Calculated properties

At the BEEF-vdW level, HfSnSe2Te2 (space group Pm) shows an atomic volume of 32.7 Å³ per atom.
According to LAK, KAlH2 (space group Cmcm) (remark: doubtful: it includes the strain energy of another functional's geometry) has an enthalpy of formation of -0.29 eV atom⁻¹.
At the r2SCAN+rVV10 level, AuNiO2 (space group R-3m) shows an atomic volume of 11.3 Å³ per atom.
Experimentally, unstrained ZnTe (P63mc) has a volume of 27.59 Å³/atom (diffraction). At the DFT-LDA level, wurtzite ZnTe (space group P63mc) (+0.75% uniaxial strain along [11-20]) shows an atomic volume of 26.8 Å³ per atom.
According to rVV10, B1 PbS (-1.5% uniaxial strain along [110]) has an E_strain of 1.185 meV atom⁻¹ and a uniaxial stress σ (positive in tension) of -0.921 GPa.
According to GGA-PBEsol, EuFeCoP2 (space group I-4m2) has a compression modulus of 103 GPa.
At the GGA-PBEsol level, Ga2Al4N3As3 (space group P3m1) shows an atomic volume of 16.1 Å³ per atom.
According to DFT-LDA, ScTi (space group P-6m2) (3 + 3 superlattice) (remark: doubtful) has an enthalpy of formation of 0.07 eV atom⁻¹.
At the r²SCAN level, BaIrNiZn (space group R3m) shows an enthalpy of formation of -0.24 eV atom⁻¹.
According to ωB97X, K2Na2PbO4 (space group C2/m) has a calculated lowest direct bandgap of 6.961 eV.
According to r²SCAN, Cd2Zn3S2Se3 (space group Imm2) (+1.5% biaxial strain in the (001) plane, other dimensions held) (remark: without LO-TO splitting) has an ω_max(Γ) of 289 cm-1.
At the AM05 level, Co2VSi3 (space group P-4m2) shows an atomic volume of 12.7 Å³ per atom.
At the GGA-PBEsol level, LiCu2VS3Se (space group Cm) (remark: doubtful) shows a total (electronic + ionic) dielectric constant of 6.7.
At the HSE level, GaAlB2Sb4 (space group Pmm2) shows a calculated energy band gap of 0.53 eV.
In experiments on Bi3S3O2 (I4/mmm), the volume is 20.31 Å³/atom (diffraction). According to MACE-MPA-0+D3(BJ) (machine-learned potential), Bi3S3O2 (space group I4/mmm) has an atomic volume of 20.3 Å³ per atom.
As measured, unstrained MgTe (P63mc) has a volume of 32.42 Å³/atom (diffraction). According to GGA-PBEsol, zincblende MgTe (+2.4% biaxial strain in the (001) plane) has an atomic volume of 33.8 Å³ per atom.
At the PET-MAD-S 1.6 (machine-learned potential) level, AlIn3P3Sb (space group Pm) (+2.4% uniaxial strain along [100]) shows a wavenumber of the lowest-lying optical phonon at the Brillouin zone centre (negative if imaginary) of 49.67 cm-1.
According to r²SCAN, InAl2As2P (space group Pm) has a directionally averaged hole effective mass (harmonic mean) of 0.252 m_e.
As measured, YAu2Si2 (I4/mmm) has a = 4.23, c = 10.18 Å (ThCr2Si2 type, X-ray powder diffraction). According to r²SCAN, YAu2Si2 (space group I4/mmm) has a ρ of 9.750 g/cm³, an average nearest-neighbour interatomic distance of 2.576 Å, an a-axis lattice constant of 4.245 Å, a lattice parameter c of 10.19 Å and a mean distance d_avg of the 4 nearest atoms from the Au site of 2.544 Å.
According to HSE, wolframite-type InTaO4 (+0.5% biaxial strain in the (001) plane) has a wavenumber of the lowest-lying optical phonon at the Brillouin zone centre (negative if imaginary) of 108.4 cm-1.
At the GGA-PBEsol level, MgTiAu2Si2 (space group P-6m2) shows a compression modulus of 125 GPa.
According to HSE, BaAuSn3 (space group I4mm) has a DOS within ~0.4 eV of E_F of 0.238 states/eV per atom.
At the HSE06+D3(BJ) level, CH5NO2 (space group Pc) (remark: without LO-TO splitting) shows an ω_max(Γ) of 3254 cm-1.
At the DFT-LDA level, Li4CaSb2 (space group R-3m) shows an average electron effective mass of 0.36 m_e.
At the PET-OMat-S+D3(BJ) (machine-learned potential) level, ScAlN2 (space group P-4m2) (-1% biaxial strain in the (001) plane) shows an E_strain of 1.564 meV atom⁻¹ and a mean in-plane stress σ_∥ (positive = tensile) of -2.070 GPa.
At the GGA-PBEsol level, CsRb2KS2 (space group P-4m2) shows a directionally averaged hole effective mass (harmonic mean) of 2.205 m_e, a polycrystalline shear modulus in the Voigt-Reuss-Hill approximation of 7.47 GPa, an E_Hill of 19.62 GPa, an elastic stiffness constant C11 of 27.07 GPa, an elastic stiffness constant C12 of 14.99 GPa and an elastic stiffness constant C13 of 10.73 GPa.
At the r²SCAN level, Cd2Hg2SeTe3 (space group P3m1) shows an atomic volume of 33.9 Å³ per atom.
According to HSE, Na2MgZnAs2 (space group P-4m2) has an atomic volume of 21.8 Å³ per atom.
At the MACE-MPA-0 (machine-learned potential) level, Ca2Co3Au (space group R-3m) shows a wavenumber of the lowest-lying optical phonon at the Brillouin zone centre (negative if imaginary) of 55.56 cm-1.
According to GFN1-xTB (tight binding), Co3Si (space group P63/mmc) (+2.4% uniaxial strain along [0001], other dimensions held) has an E_strain of 8.151 meV atom⁻¹ and a uniaxial stress σ (positive in tension) of 8.194 GPa.
According to GGA-PBEsol, Zn7S2Se2Te3 (space group C2/m) has an enthalpy of formation of -0.33 eV atom⁻¹.
At the GGA-PBEsol level, Ni2AuAl (space group P4/mmm) (remark: without LO-TO splitting) shows an ω_max(Γ) of 286 cm-1.